- Hg2Zn2Se2TeS (R3m): LDA formation energy -0.34 eV/atom
- Li₂Fe₂CS (P4mm), N_C, 1 in 4: SevenNet-0 (machine-learned potential) (remark: doubtful: it relaxed to a cell whose proportions differ from the given one's by over 8%) substitutional energy -0.94 eV
- dhcp La (P6₃/mmc): GGA-PBE electronic density of states near the Fermi level (within about 0.2 eV) 1.625 states/eV per atom
- ordered Zr₀.₅Ti₀.₅Cu (Cm), Ag_Cu (site 1 of 3), 1 in 12: GGA-PBEsol substitutional energy 0.43 eV
- Lu₄S₅O (C2): r²SCAN cell volume per atom 21.6 Å³/atom
- Rb₂CaH₄, (001) film, about 15 Å thick, with Br for the outermost H: r²SCAN VBM depth below vacuum 6.14 eV
- (100)-oriented Ca₃Hg₂ surface (P4/mbm), 12.6 Å film: GGA-PBE electronic density of states near the Fermi level (within about 0.2 eV) 0.742 states/eV per atom
- (112̄0)-oriented ordered CsCl₀.₅I₀.₅ surface (R3̄m), 10.0 Å film: PBE0@PBE calculated smallest valence-to-conduction band gap at the same k-point 5.409 eV
- ordered W₀.₇₅Mo₀.₂₅S₀.₅Se₁.₅ (Cm): GFN1-xTB (tight binding) calculated largest gap near E_F 1.355 eV, calculated HOMO-LUMO energy gap ΔE_HL 1.355 eV
- Fe₂AsCl, Te_Cl in a sheet, 11.1% Te: GGA-PBEsol electronic density of states near the Fermi level (within about 0.4 eV) 0.589 states/eV per atom, spin polarization near the Fermi level 13.24 %, cell spin magnetic moment 40.21 μB, maximum spin magnetic moment on a single atom 2.329 μB
- KBiS₂, (11-20) film, about 10 Å thick, with Ag for the outermost K: GGA-PBEsol VBM depth below vacuum 5.32 eV
- Ti3C2F (P-4m2), N substituting for C, 12.5% N: GGA-PBEsol electronic density of states near the Fermi level (within about 0.4 eV) 0.711 states/eV per atom
- Mg2Cd2Se3Te (P3m1), (11-20) surface, 8.8 Å film: GGA-PBE surface energy 0.26 J/m^2
- BAlN₂ (P4̄m2), Ge_Al, under -1% of biaxial strain in the (001) plane (on the ordered crystal's own axes), 1 in 8: GGA-PBEsol unit-cell parameter a 2.769 angstrom, cell parameter along the c axis 4.153 angstrom, average distance from the dopant site to its 4 nearest neighbors 1.843 angstrom, atomic volume change ΔΩ/Ω_0 0.024 %
- Pb₃Sn₃S₃Te₂Se (Cm): GGA-PBEsol formation energy -0.43 eV/atom
- B1 SrSe: r2SCAN+D3(BJ) cell volume per atom 30.4 Å³/atom [measured: volume = 30.23 Å³/atom (diffraction)]